Computed values

PET-OMAD-S (machine-learned potential) predicts that ordered Sn0.25Si0.75 [P-4m2, no. 115] (constrained to the GeSi3 lattice) (remark: without LO-TO splitting) has a highest zone-center phonon frequency of 537 cm⁻¹.
DFT-PBEsol gives rock-salt CrN [Fm-3m] (remark: not the ground state; without LO-TO splitting) a highest zone-center phonon frequency of 286 cm⁻¹. As measured, CrN (Fm-3m) has a highest zone-centre phonon of 403 cm⁻¹ (film, 300 K, far-infrared ellipsometry).
PET-MAD-S 1.6 (machine-learned potential) gives ordered Sn0.25Ge0.375Si0.375 [Cm, no. 8] (remark: without LO-TO splitting) a highest zone-center phonon frequency of 454 cm⁻¹.
SevenNet-0 (machine-learned potential) predicts that MgFeCr4O8 [Imm2, no. 44] (remark: doubtful; without LO-TO splitting) has a highest zone-center phonon frequency of 663 cm⁻¹.
PET-OMAD-S (machine-learned potential) predicts that GeSi2 [Imm2, no. 44] (pressurized to 1 GPa) (remark: without LO-TO splitting) has a highest zone-center phonon frequency of 483 cm⁻¹.
DFT-PBEsol predicts that Zn2SSe [R3m] (remark: without LO-TO splitting) has a highest zone-center phonon frequency of 301 cm⁻¹.
GFN1-xTB (tight binding) gives rock-salt InN [Fm-3m, no. 225] (-0.75% isotropic strain within the (001) plane) (remark: without LO-TO splitting) a highest zone-center phonon frequency of 271 cm⁻¹. Measurements on InN (F-43m) find a highest zone-centre phonon of 457 cm⁻¹ (film, Raman scattering).
MACE-MPA-0 (machine-learned potential) predicts that ordered Ge0.5Si0.5S2 [I-4, no. 82] (remark: without LO-TO splitting) has a highest zone-center phonon frequency of 450 cm⁻¹.
LAK gives ordered Si0.5Ge0.25Sn0.25 [P-4m2, no. 115] (remark: without LO-TO splitting) a highest zone-center phonon frequency of 383 cm⁻¹.
PET-OMat-S (machine-learned potential) predicts that Zn2NiH4 [Cmmm, no. 65] (remark: without LO-TO splitting) has a highest zone-center phonon frequency of 1886 cm⁻¹.
DFT-PBE predicts that In2GaSb3 [P3m1, no. 156] (remark: without LO-TO splitting) has a highest zone-center phonon frequency of 183 cm⁻¹.
PET-OMat-S (machine-learned potential) predicts that MoRu2Al [Fm-3m, no. 225] (remark: without LO-TO splitting) has a highest zone-center phonon frequency of 300 cm⁻¹.
WC predicts that LiHgSnSb2 [P-4m2, no. 115] (remark: without LO-TO splitting) has a highest zone-center phonon frequency of 263 cm⁻¹.
PW91 predicts that ordered Mg0.5Cd0.5S0.5Te0.5 [P3m1, no. 156] (+3% biaxial strain in (0001), no Poisson relaxation) (remark: without LO-TO splitting) has a highest zone-center phonon frequency of 314 cm⁻¹.
r²SCAN+rVV10 gives MoSTe [R3m, no. 160] (remark: without LO-TO splitting) a highest zone-center phonon frequency of 415 cm⁻¹.
MACE-MPA-0 (machine-learned potential) gives Sr3AlNbO7 [I4mm, no. 107] (remark: without LO-TO splitting) a highest zone-center phonon frequency of 723 cm⁻¹.
SevenNet-l3i5 (machine-learned potential) gives LiScVS4 [P2/m] (remark: without LO-TO splitting) a highest zone-center phonon frequency of 348 cm⁻¹.
MACE-MPA-0 (machine-learned potential) gives LiPt2CuO6 [R32] (remark: without LO-TO splitting) a highest zone-center phonon frequency of 593 cm⁻¹.
SevenNet-l3i5 (machine-learned potential) gives KScHf2O6 [P4/mmm] (remark: without LO-TO splitting) a highest zone-center phonon frequency of 846 cm⁻¹.
PET-OMAD-S (machine-learned potential) gives AlB2-type NbB2 [P6/mmm] (+2.4% biaxial strain in the (0001) plane, other dimensions held) (remark: without LO-TO splitting) a highest zone-center phonon frequency of 692 cm⁻¹.
DFT-PBEsol predicts that Al3PAs2 [P3m1] (+1.5% biaxial strain in the (0001) plane) (remark: without LO-TO splitting) has a highest zone-center phonon frequency of 421 cm⁻¹.
PET-OMat-S+D3(BJ) (machine-learned potential) gives LuCrO3 [Pnma] (at 9 GPa) (remark: not the ground state; without LO-TO splitting) a highest zone-center phonon frequency of 714 cm⁻¹.
DFT-PBEsol predicts that anatase HfO2 (-0.5% isotropic strain within the (001) plane) (remark: without LO-TO splitting) has a highest zone-center phonon frequency of 669 cm⁻¹. As measured, unstrained HfO2 (monoclinic, P21/c) has a highest zone-centre phonon of 774 cm⁻¹ (highest Raman-active mode, Raman spectroscopy).
MACE-MPA-0 (machine-learned potential) gives IrCu2Al3 [Fmm2, no. 42] (remark: without LO-TO splitting) a highest zone-center phonon frequency of 379 cm⁻¹.